optB86b-vdW run on InSi (space group Cmcm, #63) finished: average volume per atom = 22.3 Å3/atom
HSE12s run on MgPtPd₂ (space group P4/mmm, #123) finished: average volume per atom = 15.2 Å3/atom
r2SCAN run on Ca₂BeN₂ (space group I4/mmm, #139) finished: average volume per atom = 14.5 Å3/atom
HSE06 run on Ga₂AlBSb₄ (space group P3m1, #156), biaxially strained by +1% in the (0001) plane finished: average volume per atom = 26.6 Å3/atom
optB86b-vdW run on MoVTe₄ (space group P-6m2, #187) finished: average volume per atom = 25.2 Å3/atom
r2SCAN run on SrTiO₃ (space group P2₁/m, #11), uniaxial strain ε = -1.5% along [001] finished: average volume per atom = 16.2 Å3/atom [measured: unstrained SrTiO3 (Pm-3m): volume = 11.85 Å³/atom (diffraction)]
BLYP run on ordered PbGe₀.₂₅Sn₀.₇₅ (space group P-43m, #215) finished: average volume per atom = 42.1 Å3/atom
LDA run on ZnSiO₃ (space group Pm-3m, #221) finished: average volume per atom = 8.5 Å3/atom [measured: ZnSiO3 (C2/c): volume = 11.05 Å³/atom (diffraction)]
LDA run on GeSc₂Te₄ (space group R-3m, #166) finished: average volume per atom = 27.5 Å3/atom
r2SCAN+SOC run on ordered CaCuP₀.₅As₀.₅ (space group P-6m2, #187), uniaxial strain ε = +1.6% along [1-100] finished: average volume per atom = 19.2 Å3/atom
r2SCAN+D4 run on Sr₂SiF₈ (space group C2/m, #12), uniaxial strain ε = +2% along [001] finished: average volume per atom = 14.2 Å3/atom
r2SCAN run on Cu₂InBTe₄ (space group I-4, #82) finished: average volume per atom = 25.9 Å3/atom
PET-OMAD-S (machine-learned potential) run on CaYRh₂ (space group Cmmm, #65) finished: average volume per atom = 19.3 Å3/atom
HSE06 run on half-Heusler NbIrSn finished: average volume per atom = 19.6 Å3/atom
r2SCAN run on Cd2Sn2SSe3 (space group P3m1) finished: average volume per atom = 31.6 Å3/atom
r2SCAN run on RbBrF₂ (space group R-3m, #166) finished: average volume per atom = 27.0 Å3/atom